Calculated properties

[PBE] Pt3GeSi (Cmcm): calculated band gap E_g = 0.00 eV
[PBE] SnPbSeTe (P4/mmm, No. 123), -1.5% uniaxial strain parallel to [100]: V/N = 31.4 Å³/atom
[SCAN] Cs2AgGaCl6 (P-3m1), +2.4% uniaxial strain along [0001]: conduction-band effective mass = 0.78 m₀
[LDA] ordered GaP0.25As0.75 (Amm2, No. 38): calculated smallest direct gap = 0.576 eV [lab value: GaP0.25As0.75 (alloy, F-43m): band gap 1.72 eV (film, photoluminescence)]
[PBE] Zr3La4O12 (R-3, No. 148): V/N = 14.1 Å³/atom
[LDA] WTaS3Se (P3m1, No. 156): density of states within about 0.2 eV of the Fermi energy = 0.433 states/eV per atom
[PBE] tetragonal TiBaO3, +1.2% uniaxial strain parallel to [001]: length of lattice vector a = 3.986 Å, unit-cell parameter c = 4.278 Å, density = 5.696 g/cc, mean nearest-neighbour (NN) spacing = 2.090 Å, d_min(Ti–first shell) = 1.810 Å, longest Ti bond length in the first coordination shell = 2.005 Å [lab value: unstrained TiBaO3 (tetragonal, P4mm): a = 3.994, c = 4.038 Å (phase stable 263-397 K), density 6.01 g/cm³ (single crystal)]
[vdW-DF] Ru11Mo (R32, No. 155), -1% uniaxial strain parallel to [1-100]: density of states within about 0.4 eV of the Fermi energy = 0.919 states/eV per atom
[PBE] ordered Sn1.5GeSi0.5N4 (Pm, No. 6), -1.5% uniaxial strain parallel to [100]: length of lattice vector a = 8.147 Å, cell length b = 3.256 Å, unit-cell parameter c = 8.335 Å, density = 5.393 g/cc, mean nearest-neighbour (NN) spacing = 1.895 Å, d_min(N–first shell) = 1.745 Å
[rev-vdW-DF2] VSeTe (P-6m2), -1.2% biaxial strain in the (0001) plane: V/N = 22.1 Å³/atom
[PBEsol] CuIr (R-3m, No. 166), CuPt-type before relaxation: density of states within about 0.2 eV of the Fermi energy = 1.169 states/eV per atom, mean Fermi speed = 3.655 10⁵ m/s
[PET-OMat-S (machine-learned potential)] spinel CdCr2S4 (Fd-3m), -1% biaxial strain in the (001) plane (remark: without LO-TO splitting): top zone-centre optical mode = 373 1/cm [lab value: unstrained CdCr2S4 (cubic spinel, Fd-3m): highest zone-centre phonon 396 cm⁻¹ (single crystal, Raman scattering)]
[PBEsol] FeI2, 2D slab: density of states within about 0.2 eV of the Fermi energy = 1.011 states/eV per atom, near-E_F spin polarization = -98.13 %, largest atomic spin magnetic moment = 3.278 μ_B
[r2SCAN] AuCuSn2 (P3m1), +2% uniaxial strain along [0001]: calculated band gap E_g = 0.00 eV
[PBEsol] PdTe2, 2D slab, -2% in-plane biaxial strain (remark: doubtful): conduction-band effective mass = 1.14 m₀
[PBEsol] rutile NiF2, (001) biaxial strain, ε = +1.6%: V/N = 11.1 Å³/atom [lab value: unstrained NiF2 (P42/mnm): volume 11.11 Å³/atom (diffraction)]
[PBEsol] Al2Ru (I4/mmm, No. 139), (001) biaxial strain, ε = -1%: E_strained − E_unstrained = 3.067 meV atom⁻¹, average in-plane stress (tensile positive) = -3.406 GPa
[PBE] MoW2O9 (Cmmm, No. 65) (remark: doubtful: it includes the strain energy of another functional's geometry): formation energy from the elements = -2.02 eV/atom
[rev-vdW-DF2] SnGe3Te4 (Pm), -3% biaxial strain in the (001) plane: length of lattice vector a = 4.439 Å, cell length b = 4.138 Å, unit-cell parameter c = 12.01 Å, density = 6.381 g/cc, mean nearest-neighbour (NN) spacing = 2.811 Å, d_min(Sn–first shell) = 2.990 Å
[WC] AlAuK2I6 (P4/mmm, No. 123), at p = 6 GPa: density of states within about 0.2 eV of the Fermi energy = 0.089 states/eV per atom
[PBE] GeS, 2D slab: ionization potential = 5.09 eV
[GW (G0W0@PBE)] 2H-SiC (P63mc, No. 186), hexagonal wurtzite as starting point: calculated smallest direct gap = 5.005 eV [lab value: SiC (cubic, F-43m): smallest direct gap 6.0 eV (300 K)]
[PET-MAD-S 1.6 (machine-learned potential)] ordered Zr0.25Ti0.75Si (Pm, No. 6): V/N = 15.6 Å³/atom
[LDA] Ag2HN (R3m, No. 160): density of states within about 0.2 eV of the Fermi energy = 0.198 states/eV per atom, mean Fermi speed = 2.074 10⁵ m/s
[PBE] LiInS2 (P3m1): G_VRH = 14.34 GPa, VRH-averaged elastic modulus E = 37.47 GPa, elastic tensor component C11 = 64.41 GPa, elastic tensor component C12 = 30.60 GPa, elastic tensor component C13 = 15.95 GPa
[r2SCAN] rock-salt AgBr (Fm-3m), started as P21/m: formation energy from the elements = -0.55 eV/atom [lab value: formation enthalpy -100.4 kJ/mol (298.15 K)]
[optB88-vdW] HfVN2 (P-6m2): density of states within about 0.2 eV of the Fermi energy = 0.474 states/eV per atom, mean Fermi speed = 3.077 10⁵ m/s
[LDA] Ni9PtFe2 (P4/mmm, No. 123): density of states within about 0.4 eV of the Fermi energy = 1.147 states/eV per atom, near-E_F spin polarization = -40.92 %, largest atomic spin magnetic moment = 2.664 μ_B
[MACE-MPA-0 (machine-learned potential)] MgGeN2 (P3m1): bulk modulus B_0 = 129 GPa
[MACE-MPA-0 (machine-learned potential)] cubic TiSrO3 (Pm-3m, No. 221), (001) biaxial strain, ε = -1.5%: E_strained − E_unstrained = 6.305 meV atom⁻¹, average in-plane stress (tensile positive) = -5.659 GPa
[PBEsol+SOC] ZrSiC2 (R3m, No. 160), (0001) biaxial strain, ε = +3%: calculated smallest direct gap = 1.081 eV
[PBE+D3(BJ)] zinc-blende AlP (F-43m, No. 216), (001) biaxial strain, ε = +1.6%: V/N = 20.6 Å³/atom